Calculated properties

Experimentally, MgGeO3 (C2/c) has a volume of 10.88 Å³/atom (293 K, diffraction). We ran MACE-MPA-0 (machine-learned potential) on MgGeO3 (C2/m) and found that its volume per atom is 10.5 Å³/atom. When SbAs3P4 (P1, no. 1) is calculated with PET-MAD-S 1.6+D3(BJ) (machine-learned potential) (remark: doubtful: it relaxed to a cell whose proportions differ from the given one's by over 8%), the volume per atom is 22.5 Å³/atom. Experiment gives TiNiSi (Pnma) a volume of 13.19 Å³/atom (diffraction). We ran GGA-PBE on orthorhombic TiNiSi and found that its volume per atom is 13.2 Å³/atom. When Mg2Sc2AlGaO8 (Pm, no. 6) is calculated with SevenNet-l3i5 (machine-learned potential), the volume per atom is 11.3 Å³/atom. When TaMo2 (Cmcm, no. 63) is calculated with EAM (force field), the volume per atom is 16.3 Å³/atom. We ran GGA-PBE on NiPdSi (F-43m) and found that its volume per atom is 14.2 Å³/atom. When ordered Ge0.8Si0.2 (Imm2, no. 44) is calculated with PET-MAD-S 1.6 (machine-learned potential), the volume per atom is 22.3 Å³/atom. We ran GGA-PBEsol on ZrTi2FeNi2 (P21/m, no. 11) and found that its volume per atom is 14.0 Å³/atom. When Li2Sn5 (P4/mbm) is measured, the volume is 23.56 Å³/atom (diffraction). We ran GGA-PBEsol on Li2Sn5 (P4/mbm) and found that its volume per atom is 22.9 Å³/atom. When Ge18SnC5 (P31m) is calculated with GFN1-xTB (tight binding), the volume per atom is 19.3 Å³/atom. When GaAl3 (C2/m) is calculated with GGA-PBE, the volume per atom is 17.0 Å³/atom. When KRbWCl6 (F-43m, no. 216) is calculated with GGA-PBEsol, the volume per atom is 25.9 Å³/atom.